Simulation summary

compound & space group & system & method & remark & result & lab value \\
\hline
Ni$_2$MnGa & Fm-3m, #225 & - & vdW-DF3-opt2 & - & a-axis length 5.758 Å & a = 5.78 Å (austenite) \\
Mn2O3 & Pbca & - & vdW-DF2 & - & μ$_{spin}$(Mn) 3.27 Bohr magnetons & ordered moment = 3.1 μB (for Mn, 2 K, neutron powder diffraction) \\
rock-salt AgF & Fm-3m & - & revTPSS & without LO-TO splitting & highest optical phonon frequency at Γ 195 1/cm & zone-centre TO phonon = 176 cm⁻¹ (low temperature) \\
magnesite (MgCO$_3$) & - & - & MS2 & - & a-axis length 4.631 Å; lattice parameter c 14.939 Å & a = 4.633, c = 15.013 Å (magnesite, single crystal, natural crystal) \\
D022 TaAl$_3$ & - & - & RPBE & - & formation enthalpy -0.3 eV atom⁻¹ & formation enthalpy = -26.1 kcal/mol (298 K) \\
rock-salt EuTe & - & - & r2SCANh & - & θ$_D$ 195 K & Debye temperature = 140 K (calorimetric, specific heat) \\
Ca$_2$AlNbO$_6$ & P2$_1$/c, #14 & - & DFT-HSE06 & - & calculated minimum direct band gap 5.25 eV & - \\
FePS$_3$ & C2/m, #12 & structure relaxed with r2SCAN+rVV10 & DFT-HSE06 & - & calculated E$_{gap}$ 2.7 eV & - \\